DFT results

Calculations on monoclinic LaLiO6TiZr (P2/m) with PBE+U (remark: doubtful) yield a mh* (harmonic average over directions) of 1.648 m_e.
Experiment gives unstrained CoGa (Pm-3m) a volume of 11.98 Å³/atom (diffraction). Calculations on CsCl-type CoGa (biaxially strained by -1.5% in the (001) plane) with LAK yield a volume per atom of 11.9 Å³/atom.
With DFT (r2SCAN), we obtain for MoPAs (Cmc21) (+3.6% uniaxial strain along [100]) a density of electronic states g(E) within roughly 0.2 eV on either side of the Fermi level of 0.194 states/eV per atom, a total energy per atom referenced to zero strain of 14.40 meV per atom and a tension-positive uniaxial stress of 8.002 GPa.
Calculations on monoclinic CGe7Si8 (C2) (biaxially strained by -0.75% in the (001) plane) with DFT (r2SCAN) (remark: doubtful) yield an electron band mass of 0.28 m_e.
With DFT-PBE, we obtain for hexagonal CHf (P63mc) a theoretical VBM–CBM gap of 0.79 eV.
With DFT (r2SCAN), we obtain for a sheet of TiZr2S6 (-1.2% uniaxial strain in its plane, at right angles to a shortest lattice vector) an electron affinity χ of 5.59 eV.
Calculations on orthorhombic B2Os2Th (Fddd) (biaxially strained by +1% in the (010) plane) with DFT (r2SCAN) yield a minimum optical phonon frequency ω_min at the Γ point (imaginary modes negative) of 61.98 cm^-1.
With DFT (LDA), we obtain for tetragonal Th2Zn (I4/mcm) (remark: doubtful) a density of electronic states g(E) within roughly 0.2 eV on either side of the Fermi level of 1.175 states/eV per atom.
Calculations on a sheet of BiS3Sb (in-plane εxx = εyy = -0.8%) with HSE06@PBE yield a theoretical lowest direct bandgap of 1.745 eV.
Calculations on hexagonal Se4TaW (P-6m2) with PBE+D3(BJ) yield a volume per atom of 20.6 Å³/atom.
With DFT-PBE, we obtain for orthorhombic Ge2Pt (Pnnm) (biaxially strained by +0.5% in the (100) plane) a density of electronic states g(E) within roughly 0.2 eV on either side of the Fermi level of 0.372 states/eV per atom, a total energy per atom referenced to zero strain of 0.419 meV per atom and an average of the two in-plane principal stresses (tension taken as positive) of 0.677 GPa.
With WC, we obtain for orthorhombic Co3Fe4Mn (Cmm2) (biaxially strained by +1.5% in the (001) plane) a net magnetization of 2.11 Bohr magnetons per atom.